According to PBEsol, Nb₂Ti₃Zn in No. 65 (remark: without LO-TO splitting) has a highest optical phonon frequency at Γ of 244 cm-1.

At the r2SCAN+D3(BJ) level, β-vanadia in No. 11 (remark: without LO-TO splitting) shows a highest optical phonon frequency at Γ of 1103 cm-1. As measured, it has a highest zone-centre phonon of 1017 cm⁻¹ (powder, Raman spectroscopy).

At the r2SCAN level, Sc₃Zr in No. 123 (remark: without LO-TO splitting) shows a highest optical phonon frequency at Γ of 191 cm-1.

According to PBEsol, B₂NSb in No. 160 (remark: without LO-TO splitting) has a highest optical phonon frequency at Γ of 1085 cm-1.

At the HSE06 level, Au₅Pt in No. 65 (remark: without LO-TO splitting) shows a highest optical phonon frequency at Γ of 152 cm-1.

At the PET-OMAD-S (machine-learned potential) level, KLiMg2As2 in P4mm (remark: without LO-TO splitting) shows a highest optical phonon frequency at Γ of 316 cm-1.

According to PBEsol, Al₂MoPt in No. 123 ((001) in-plane biaxial strain of -3%) (remark: without LO-TO splitting) has a highest optical phonon frequency at Γ of 365 cm-1.

According to PBEsol+D3, GaInSTe in No. 164 (remark: without LO-TO splitting) has a highest optical phonon frequency at Γ of 280 cm-1.